Simulation summary

zinc-blende ZnS, +1% isotropic strain within the (001) plane / DFT (PBEsol) / strain energy: 0.901 meV per atom / average in-plane stress (σxx + σyy)/2 (tensile > 0): 0.905 GPa
wurtzite SiGe / DFT (r2SCAN) / longitudinal sound speed in the polycrystalline material: 6.562 km s⁻¹ / aggregate shear-wave velocity VS: 4.033 km s⁻¹ / elastic-constant Debye temperature TD: 478.1 K
ScGaO3 in Cm, at the lattice parameters of ScAlO3 / HSE03 / calculated direct gap Eg,dir: 4.665 eV
spinel MgRh2O4 in Fd-3m / DFT (r2SCAN) / harmonic mean of the directional hole effective masses: 2.589 m_0
PbSnSeTe in P4/mmm / MACE-MPA-0 (machine-learned potential) / atomic volume: 32 Å³ per atom
Al2PAs in R3m, (11-20) biaxial strain, ε∥ = -3.6%, ε⊥ = 0 / DFT (r2SCAN) / calculated band gap Eg: 1.3 eV
VSnS2Se2 in P3m1, -1.6% isotropic strain within the (0001) plane / r²SCAN+D3(BJ) / atomic volume: 22 Å³ per atom
NbMoN2 in P-6m2 / rev-vdW-DF2 / D(E) averaged from about 0.2 eV below to about 0.2 eV above EF: 0.401 states/eV per atom
Zr5C2N3 in C2/m / DFT (r2SCAN) / atomic volume: 12 Å³ per atom
3R-AgAlO2 / DFT (PBEsol) (remark: without LO-TO splitting) / ω_max(Γ): 695 cm-1; vs observed: highest zone-centre phonon 711 cm⁻¹ (3-layer polytype, powder, Raman)
2H delafossite CuAlO2, uniaxial strain ε = -1.5% along [0001] / rigid-ion Morse (force field) / atomic volume: 10 Å³ per atom; vs observed: unstrained CuAlO2 (P63/mmc): volume 9.99 Å³/atom (diffraction)
SnGeO4, sheet, -1.6% uniaxial strain along a shortest lattice vector / rSCAN / calculated band gap Eg: 3.7 eV
MgMn6Sn6 in P6/mmm, spins ferromagnetic / DFT (PBEsol) / D(E) averaged from about 0.4 eV below to about 0.4 eV above EF: 0.631 states/eV per atom / spin polarization around the Fermi energy: -29.13 % / largest on-site spin moment: 2.400 μ_B; vs observed: MgMn6Sn6 (P6/mmm): ordered moment 2.32 μB (powder, for Mn, 2 K, neutron diffraction)
BaSr2Ti3O9 in P-3m1, +2% isotropic strain within the (11-20) plane / DFT (PBEsol) / strain component in the direction normal to (11-20): -1.195 %
T2-Ta5B2Si in I4/mcm / vdW-DF / D(E) averaged from about 0.4 eV below to about 0.4 eV above EF: 0.355 states/eV per atom
ZrPdS4 in P2/m, -1.2% isotropic strain within the (100) plane / GW (G0W0@PBE) / calculated band gap Eg: 0.7 eV